Simulation summary

crystal & symmetry & system & theory & remark & result & observed \\
\hline
YAuTe$_2$ (yttrium gold telluride) & P$\bar{4}$2$_1$m & - & DFT (r2SCAN) & - & V/N 29 Å³/atom & - \\
K$_4$V$_2$O$_7$ (potassium vanadium oxide) & C2/m & - & DFT (r2SCAN) & - & E$_{form}$ -2.5 eV/atom & - \\
DyNi4In6(10-10) surface & P-6m2 & - & DFT (r2SCAN) & on the Dy side of (10−10), with the saddle 0.41 eV below the gas & H$_2$O dissociation barrier starting from the gas-phase molecule at the r2SCAN level 0.00 eV & - \\
Nd$_5$GaSe$_4$ (neodymium gallium selenide) & I4/m & - & r2SCAN+rVV10 & 4f levels left out & calculated VBM–CBM gap 0.0 eV & - \\
PrAg2Zn3 & P6/mmm & - & DFT (r2SCAN) & - & elastic shear modulus 39 GPa; Young's modulus (Y) 102 GPa & - \\
Zn$_{15}$SnSi$_{16}$As$_{16}$P$_{16}$ & C2 & - & r2SCANh & - & calculated VBM–CBM gap 0.6 eV & - \\
FeCoSi & P-3m1 & - & DFT (r2SCAN) & - & V/N 11 Å³/atom & - \\
ScWO4 & P2/c & - & r2SCAN+U & - & calculated VBM–CBM gap 1.3 eV & - \\
(001)-oriented intermetallic Sc$_2$ZrCo surface & Cmcm & spin-unpolarized & DFT (r2SCAN) & - & vacuum work function 3.2 eV & - \\
intermetallic VMo$_5$ & Cmmm & - & DFT (r2SCAN) & - & bulk modulus B 262 GPa & - \\
ScHf2Sb & I-4 & - & r2SCAN+rVV10 & - & D$_{calc}$ 9.70 g/cc; formation energy ΔE$_{cp}$ relative to the most competing phases 73 meV per atom; E$_{coh}$ per atom 5.64 eV/atom; electronic density of states at the Fermi level N(E$_F$) 0.79 per eV per atom & - \\
ZnMnIn$_4$S$_8$ (zinc manganese indium sulfide) & Cm & - & r2SCAN+rVV10 & - & largest atom-resolved magnetic moment 4.05 μB; volume magnetization μ$_{0M}$ 0.00 T; ferromagnetic stabilization energy relative to the lowest competing magnetic order -73 meV per magnetic atom & - \\
high carnegieite (NaAlSiO$_4$) & - & - & r2SCAN+rVV10 & - & V/N 14 Å³/atom & volume 14.30 Å³/atom (diffraction) \\
CePtSi (cerium platinum silicide) & I4$_1$md & - & DFT (r2SCAN) & - & V/N 21 Å³/atom & - \\
(001)-oriented MnP-type FeAs surface & - & - & DFT (r2SCAN) & - & vacuum work function 5.1 eV & - \\
Cu$_3$PTe$_4$ & I$\bar{4}$2m & - & r2SCAN+rVV10 & - & bulk modulus B 62 GPa & - \\
Cu$_3$PSe$_4$ & Pmn2$_1$ & - & DFT (r2SCAN) & - & calculated E$_g$ (direct) 0.34 eV & band gap 1.35 eV (optical band gap) \\
β-TeO$_3$ & - & - & hybrid DFT (HSE06) & without LO-TO splitting & highest optical phonon frequency at Γ 895 cm⁻¹ & - \\
Pd$_4$As$_3$Se$_5$ & R3 & neutral v$_{Se}$ & DFT (r2SCAN) & - & change in total supercell magnetisation on introducing a vacancy 0.00 μB & - \\
paramelaconite (Cu$_4$O$_3$) & - & (100) surface & DFT (r2SCAN) & - & ionization energy 5.5 eV & - \\
Tm$_2$PdGe (thulium palladium germanide) & P2$_1$/m & - & DFT (r2SCAN) & - & D$_{calc}$ 9.86 g/cc; formation energy ΔE$_{cp}$ relative to the most competing phases 3 meV per atom; electronic density of states at the Fermi level N(E$_F$) 0.14 per eV per atom & - \\
LiN$_2$ (lithium nitride) & P6$_3$/mmc & - & r2SCAN+rVV10 & - & bulk modulus B 59 GPa & - \\
BaTe$_4$O$_9$ & C2/c & - & PBEsol ΔSCF, scaled to measurement & - & estimated energy of the first Ce³⁺ 4f–5d absorption band 3.81 eV & - \\
(10$\bar{1}$0)-oriented Sm$_3$TaO$_4$Br$_6$ surface & P6$_3$/m & - & band alignment in G0W0 (on r2SCAN's bands) & 4f levels left out & G₀W₀ ionisation potential (IP) 9.21 eV; E$_{vac}$ − E$_{CBM}$ (G0W0, most stable face) 4.23 eV & - \\